{"compound": "Cs2HgSn", "space_group": "P-62m", "method": "r²SCAN", "volume [Å³/atom]": 50.8}
{"compound": "Mn₄SiTe₂", "space_group": "No. 129", "method": "r2SCAN+rVV10", "volume [Å³/atom]": 23.1}
{"compound": "BePdLu", "space_group": "No. 194", "method": "r²SCAN", "volume [Å³/atom]": 17.1}
{"compound": "monoclinic lithium manganese dioxide", "space_group": "No. 12", "method": "r2SCAN+U", "volume [Å³/atom]": 9.2, "experimental value": "LiMnO2 (Pmmn): volume = 9.23 Å³/atom (diffraction)"}